Simulation summary

- LaSc2BiO6 (space group R3): DFT-HSE06 calculated largest eigenvalue gap in the neighborhood of the Fermi level 4.190 eV, calculated energy gap between occupied and unoccupied states 4.190 eV
- α-LiFeO2-type lithium indate, Ti_{In} defect, 12.5% Ti: RPBE+U calculated largest eigenvalue gap in the neighborhood of the Fermi level 2.050 eV, calculated energy gap between occupied and unoccupied states 0.000 eV [measured: LiInO2 (I41/amd): optical gap = 4.0 eV (from a Tauc plot, at an unstated temperature, by diffuse reflectance, on a powder)]
- ordered In₀.₄Ga₀.₂Al₀.₄As (space group Cm): HSE06@PBE calculated largest eigenvalue gap in the neighborhood of the Fermi level 0.878 eV, calculated energy gap between occupied and unoccupied states 0.878 eV
- ordered WSe₁.₂₅Te₀.₇₅ (space group P3m1), Bi_{Se} defect (site 3 of 5), 1 in 15: DFT-HSE06 calculated largest eigenvalue gap in the neighborhood of the Fermi level 0.822 eV, calculated energy gap between occupied and unoccupied states 0.000 eV
- B₂PN (space group P4̄m2): DFT-PBE calculated largest eigenvalue gap in the neighborhood of the Fermi level 0.477 eV, calculated energy gap between occupied and unoccupied states 0.477 eV
- ordered Si₀.₅Ge₀.₅ (space group Pmma), Ta_{Si} defect, 1 in 16: PBE0 (remark: doubtful: the moment doesn't fit the electron count, so bands are partly filled on this k-mesh) calculated largest eigenvalue gap in the neighborhood of the Fermi level 0.224 eV, calculated energy gap between occupied and unoccupied states 0.000 eV, net spin magnetisation per cell 0.750 μB, maximum site-projected spin moment 0.459 μB [measured: Si0.5Ge0.5 (alloy, amorphous): optical gap = 1.45 eV (film, hydrogenated a-Si,Ge:H, about 50 at.% Ge, glow discharge, Tauc plot)]
- ZnMg₂O₃ (space group Cc), neutral v_{O} defect (site 2 of 3), 36-atom cell: mBJ calculated largest eigenvalue gap in the neighborhood of the Fermi level 3.479 eV, calculated energy gap between occupied and unoccupied states 3.479 eV
- HfSiC₂ (space group R3m), Al_{Si} defect, 1 in 7: DFT-PBEsol calculated largest eigenvalue gap in the neighborhood of the Fermi level 1.277 eV, calculated energy gap between occupied and unoccupied states 0.000 eV
- GeSi₅ (space group P1̄), Sn_{Ge} defect, 1 in 4: SCAN calculated largest eigenvalue gap in the neighborhood of the Fermi level 0.692 eV, calculated energy gap between occupied and unoccupied states 0.692 eV
- ordered Sn₀.₅Ge₀.₂₅Si₀.₂₅ (space group R3m), neutral Sn_{Ge} defect, 28-atom cell: DFT-HSE06 calculated largest eigenvalue gap in the neighborhood of the Fermi level 0.817 eV, calculated energy gap between occupied and unoccupied states 0.817 eV
- ordered BaZr₀.₅Ti₀.₅O₃ (space group Fm3̄m): mBJ calculated largest eigenvalue gap in the neighborhood of the Fermi level 3.259 eV, calculated energy gap between occupied and unoccupied states 3.259 eV [measured: BaZr0.5Ti0.5O3 (alloy, Pm-3m): band gap = 3.3 eV (diffuse reflectance)]
- rock-salt lithium fluoride, neutral Oᵢ defect, 32-atom cell: DFT-PBE calculated largest eigenvalue gap in the neighborhood of the Fermi level 4.109 eV, calculated energy gap between occupied and unoccupied states 3.807 eV [measured: undoped LiF (Fm-3m): band gap = 13.6 eV (direct, at zone centre)]
- ordered W₀.₅Mo₀.₅Te₂, neutral Mo_{W} defect in a sheet, under +0.8% of biaxial strain in its plane, 36-atom cell: DFT-HSE06 calculated largest eigenvalue gap in the neighborhood of the Fermi level 1.482 eV, calculated energy gap between occupied and unoccupied states 1.482 eV
- TiO₂ (titania) (space group Fd3̄m): DFT-HSE06 calculated largest eigenvalue gap in the neighborhood of the Fermi level 4.849 eV, calculated energy gap between occupied and unoccupied states 4.849 eV [measured: TiO2 (TiO2(B)): band gap = 3.0 eV (n-type)]
- SnSi5C6 (space group P3m1), neutral Si-on-C antisite (site 5 of 6), 36-atom cell: DFT-PBE calculated largest eigenvalue gap in the neighborhood of the Fermi level 0.789 eV, calculated energy gap between occupied and unoccupied states 0.789 eV
- VNbO₅ (space group Cc): rev-vdW-DF2 calculated largest eigenvalue gap in the neighborhood of the Fermi level 2.024 eV, calculated energy gap between occupied and unoccupied states 2.024 eV
- ordered Cd₀.₅Hg₀.₅S₀.₅Te₀.₅ (space group R3m), neutral Cdᵢ defect, 28-atom cell: PBE0 calculated largest eigenvalue gap in the neighborhood of the Fermi level 1.749 eV, calculated energy gap between occupied and unoccupied states 1.749 eV
- Cd3ZnS2Se2 (space group P3m1), neutral S vacancy (next to 1 Cd and 3 Zn), 32-atom cell: DFT-PBE calculated largest eigenvalue gap in the neighborhood of the Fermi level 1.042 eV, calculated energy gap between occupied and unoccupied states 1.042 eV
- ordered GaAs₀.₈Sb₀.₂ (space group Cm), neutral As_{Ga} defect (site 5 of 5), 30-atom cell: DFT-PBEsol calculated largest eigenvalue gap in the neighborhood of the Fermi level 0.446 eV, calculated energy gap between occupied and unoccupied states 0.446 eV
- AlB₂P₃ (space group Cmc2₁), neutral P_{B} defect, 72-atom cell: DFT-PBE calculated largest eigenvalue gap in the neighborhood of the Fermi level 0.612 eV, calculated energy gap between occupied and unoccupied states 0.000 eV
- Ca₂NCl (calcium nitride chloride) (space group R3̄m), Si_{N} defect, 1 in 7: DFT-PBE calculated largest eigenvalue gap in the neighborhood of the Fermi level 1.307 eV, calculated energy gap between occupied and unoccupied states 0.000 eV
- ordered Hf₀.₅Zr₀.₅O₂ (space group P4̄m2): rev-vdW-DF2 calculated largest eigenvalue gap in the neighborhood of the Fermi level 4.292 eV, calculated energy gap between occupied and unoccupied states 4.292 eV
- AlGa₅N₆ (space group P31m), C_{N} defect (site 3 of 3), 16.7% C: DFT-PBE calculated largest eigenvalue gap in the neighborhood of the Fermi level 2.052 eV, calculated energy gap between occupied and unoccupied states 0.000 eV
- ordered GaTe₀.₂₅Se₀.₇₅ (space group P3m1), neutral v_{Se} defect (site 2 of 3), 32-atom cell: HSE06@PBE (remark: doubtful) calculated largest eigenvalue gap in the neighborhood of the Fermi level 0.554 eV